MS-PBEl run on TiSe [P-6m2] finished: mean density of states in a window of roughly ±0.2 eV centred on EF = 0.190 states/eV per atom, average vF = 2.278 10⁵ m/s
HSE06 run on Pt₃PdNi₂Sb₆ [R-3] finished: calculated band gap = 0.00 eV
r²SCAN run on YTeH [P-6m2], -1.2% uniaxial strain along [0001] finished: lattice parameter along the a axis = 4.018 Å, c-axis lattice parameter = 4.180 Å, calculated density = 6.181 g/cm^3, mean distance to the closest neighbouring atom = 2.587 Å, shortest Y–neighbor distance in the first coordination shell = 2.320 Å, longest center-to-vertex distance in the Y coordination polyhedron = 2.320 Å; vs measured: unstrained YTeH (P-6m2): a = 4.01 Å
PET-MAD-S 1.6+D3(BJ) (machine-learned potential) run on Na8SeS3 [Pm-3m] finished: incompressibility = 29 GPa
r²SCAN run on InP, -2% biaxial strain in the (110) plane (remark: without LO-TO splitting) finished: maximum zone-center phonon frequency (no LO-TO splitting) = 309 1/cm; vs measured: unstrained InP (zinc blende (B3), F-43m): highest zone-centre phonon 306.9 cm⁻¹ (confocal micro-Raman)
r²SCAN run on B₃N₂P [C222], at 1.5 GPa finished: V/N = 7.7 A^3/atom
optB88-vdW run on Rh₂Zr₂AsP [P-4m2] finished: average electron effective mass = 0.39 m_0
AM05 run on CGe₂Si₅ [I-42m] finished: lowest zone-center optical phonon frequency (negative if imaginary) = 135.6 1/cm
LDA run on Co3Ge [Pm-3m] (remark: doubtful) finished: lowest zone-center optical phonon frequency (negative if imaginary) = 177.5 1/cm
r²SCAN run on SnAl₃Sr₂ [R-3m] finished: ρλ along the c-axis = 16.27 10⁻¹⁶ Ω m²
r²SCAN run on Al₂Cu₂S₃Te [C2], +1.5% biaxial strain in the (100) plane finished: longest center-to-vertex distance in the S coordination polyhedron = 2.365 Å, εzz (z normal to the (100) plane) = -1.794 %
HSE06 run on monoclinic NbAlO₄, +1% biaxial strain in the (001) plane finished: calculated min. direct gap = 5.371 eV
WC run on Sc6O [P-31m], at 1 GPa finished: mean density of states in a window of roughly ±0.2 eV centred on EF = 1.524 states/eV per atom
r²SCAN run on SrTiN2 [P4/nmm] finished: lattice parameter along the a axis = 3.884 Å, c-axis lattice parameter = 7.719 Å, calculated density = 4.663 g/cm^3, mean distance to the closest neighbouring atom = 2.081 Å; vs measured: a = 3.882, c = 7.701 Å (powder, diffraction)
PET-OMAD-S (machine-learned potential) run on PbSi5C2 [Amm2] finished: G_VRH = 40.56 GPa, isotropic Young's modulus in the Voigt–Reuss–Hill (VRH) scheme = 106.7 GPa, Poisson's ratio from the Hill-averaged bulk and shear moduli = 0.315, longitudinal sound velocity vl (polycrystalline) = 5.665 km s⁻¹, aggregate shear-wave velocity VS = 2.946 km s⁻¹, elastic-constant Debye temperature TD = 385.5 K
Stillinger-Weber (force field) run on Zn4STe3 [I-42m] finished: elastic modulus C44 = 34.95 GPa, Poisson's ratio from the Hill-averaged bulk and shear moduli = 0.333, longitudinal sound velocity vl (polycrystalline) = 4.626 km s⁻¹, aggregate shear-wave velocity VS = 2.314 km s⁻¹, elastic-constant Debye temperature TD = 260.6 K